Bi2S2Se, 2D sheet
functional: rMS-RPBEl
calculated largest energy gap near the Fermi level: 1.248 eV
calculated energy of the lowest unoccupied state relative to the highest occupied state: 1.248 eV

monoclinic SiO2 (silica) in No. 12, P on the Si site (PSi) (site 1 of 3), 1 in 12
functional: GGA-PBEsol
calculated largest energy gap near the Fermi level: 3.602 eV
calculated energy of the lowest unoccupied state relative to the highest occupied state: 1.145 eV
lab value: undoped SiO2 (phase not stated): band gap = 9.0 eV (indirect)

Sr2MnWO6 in P21/c
functional: GGA-PBEsol
remark: not the ground state; doubtful
calculated largest energy gap near the Fermi level: 0.489 eV

rhombohedral WMoS3Te in No. 160, neutral missing S atom (VS) (site 3 of 3), 24-atom cell
functional: DD-RSH-CAM
calculated largest energy gap near the Fermi level: 0.460 eV
calculated energy of the lowest unoccupied state relative to the highest occupied state: 0.460 eV
total magnetic moment per cell: 0.000 Bohr magnetons
maximum site-projected spin moment: 0.000 Bohr magnetons

orthorhombic LiTlSSe in No. 24, neutral antisite S on the Se sublattice (SSe), 32-atom cell
functional: PBEsol+D3(BJ)
calculated largest energy gap near the Fermi level: 1.048 eV
calculated energy of the lowest unoccupied state relative to the highest occupied state: 1.048 eV

K2Ag2TiS4 in C222, neutral Ag-on-Ti antisite, 36-atom cell
functional: HSE
calculated largest energy gap near the Fermi level: 2.216 eV
calculated energy of the lowest unoccupied state relative to the highest occupied state: 0.286 eV
total magnetic moment per cell: 3 Bohr magnetons
maximum site-projected spin moment: 0.431 Bohr magnetons

Na2Ge3P3 in P-1, Sn substituting for P (site 3 of 3), 1 in 18
functional: HSE
calculated largest energy gap near the Fermi level: 1.291 eV
calculated energy of the lowest unoccupied state relative to the highest occupied state: 0.000 eV

cubic Sn2F3Cl in No. 198, neutral missing Sn atom (VSn) (site 1 of 2), 24-atom cell
functional: HSE
calculated largest energy gap near the Fermi level: 4.006 eV
calculated energy of the lowest unoccupied state relative to the highest occupied state: 4.006 eV

monoclinic MnIn2S2Se2 in No. 5
functional: HSE
calculated largest energy gap near the Fermi level: 2.002 eV
calculated energy of the lowest unoccupied state relative to the highest occupied state: 2.002 eV
maximum site-projected spin moment: 4.455 Bohr magnetons

6H-zinc sulfide in No. 186, Mo on the Zn site (MoZn) (site 1 of 3), 1 in 18
functional: GGA-PBEsol
calculated largest energy gap near the Fermi level: 1.534 eV
calculated energy of the lowest unoccupied state relative to the highest occupied state: 0.138 eV
lab value: undoped ZnS (6H, P63mc): band gap = 3.84 eV

tetragonal Sr2SnO4 (strontium orthostannate) in No. 138, Ca on the Sr site (CaSr), 1 in 8
functional: HSE
calculated largest energy gap near the Fermi level: 4.645 eV
calculated energy of the lowest unoccupied state relative to the highest occupied state: 4.645 eV
lab value: undoped Sr2SnO4 (Cmce): optical gap = 4.6 eV (roughly, at an unstated temperature, by optical absorption)

monoclinic K2PbSn2Se4 in No. 12, Sb on the Sn site (SbSn), 1 in 12
functional: vdW-DF2
calculated largest energy gap near the Fermi level: 0.487 eV
calculated energy of the lowest unoccupied state relative to the highest occupied state: 0.000 eV